| Crystal | Symmetry | Case | Theory | Result | measured |
|---|---|---|---|---|---|
| tetragonal O<sub>6</sub>ReW | #123 | Ta replacing W, 1 in 4 | PBEsol | lattice parameter a 5.375 angstrom; c-axis lattice parameter 3.797 angstrom; average distance from the dopant site to its 6 nearest neighbors 1.951 angstrom; volume change per atom 0.966 % | - |
| tetragonal ordered In<sub>0.2</sub>Ga<sub>0.8</sub>N | #82 | Se replacing N (next to 4 Ga), 1 in 15 | r2SCAN | lattice parameter a 7.408 angstrom; c-axis lattice parameter 4.704 angstrom; average distance from the dopant site to its 4 nearest neighbors 2.381 angstrom; volume change per atom 5.994 % | - |
| hexagonal diamond (C) | - | - | PBEsol | lattice parameter a 2.499 angstrom; c-axis lattice parameter 4.160 angstrom | a = 2.52, c = 4.12 Å (diffraction) |
| hexagonal B<sub>2</sub>Ir<sub>3</sub>La | #191 | - | r2SCAN | lattice parameter a 5.574 angstrom; c-axis lattice parameter 3.108 angstrom | a = 5.543, c = 3.116 Å (diffraction) |
| trigonal Ge<sub>2</sub>S<sub>5</sub>Sc<sub>2</sub> | #164 | - | rev-vdW-DF2 | lattice parameter a 3.762 angstrom; c-axis lattice parameter 15.18 angstrom; crystallographic density D<sub>x</sub> 3.531 g/cm3; mean nearest-neighbor separation 2.598 angstrom; average spacing between adjacent layers 15.18 angstrom | - |
| AgAu | - | (101) film, about 10 Å thick ({111} on the underlying cubic axes) | PBE | lattice parameter a 2.909 angstrom; lattice parameter b 5.116 angstrom; mean nearest-neighbor separation 2.904 angstrom; distance between the outermost atomic planes 7.227 angstrom | - |
| orthorhombic Ge<sub>2</sub>Si<sub>4</sub>W<sub>3</sub> | #42 | - | PBEsol | lattice parameter a 4.584 angstrom; lattice parameter b 13.75 angstrom; c-axis lattice parameter 7.948 angstrom; crystallographic density D<sub>x</sub> 10.73 g/cm3; mean nearest-neighbor separation 2.607 angstrom; separation of the closest pair of atoms 2.594 angstrom | - |
| In5AlAs6 | Cm | Sn substituting for As (site 3 of 6), 4.17% Sn | PBE | lattice parameter a 22.47 angstrom; lattice parameter b 4.341 angstrom; c-axis lattice parameter 7.517 angstrom; average distance from the dopant site to its 4 nearest neighbors 2.757 angstrom; volume change per atom 1.113 % | - |
| rhombohedral ordered In<sub>0.5</sub>Ga<sub>0.5</sub>Te | #166 | - | LDA | lattice parameter a 4.191 angstrom; c-axis lattice parameter 20.62 angstrom; crystallographic density D<sub>x</sub> 6.984 g/cm3; mean nearest-neighbor separation 2.944 angstrom; separation of the closest pair of atoms 2.919 angstrom | - |
| trigonal HfS<sub>2</sub>Te<sub>2</sub>W | #156 | Bi replacing Te (next to 3 W), 1 in 8 | rVV10 | lattice parameter a 3.556 angstrom; c-axis lattice parameter 13.35 angstrom; average distance from the dopant site to its 3 nearest neighbors 2.942 angstrom; volume change per atom 0.751 % | - |
| monoclinic As<sub>3</sub>Ga<sub>2</sub>In | #4 | Zn replacing Ga (site 1 of 2), 1 in 8 | PBEsol | lattice parameter a 4.065 angstrom; lattice parameter b 6.755 angstrom; c-axis lattice parameter 10.87 angstrom; average distance from the dopant site to its 4 nearest neighbors 2.433 angstrom; volume change per atom -0.889 % | - |
| trigonal ordered In<sub>0.5</sub>Ga<sub>0.5</sub>Te<sub>0.25</sub>Se<sub>0.75</sub> | #156 | - | PBE+D3(BJ) | lattice parameter a 3.960 angstrom; c-axis lattice parameter 16.74 angstrom; crystallographic density D<sub>x</sub> 5.359 g/cm3; mean nearest-neighbor separation 2.604 angstrom; avg. distance from Te to its 3 NNs 2.796 angstrom | - |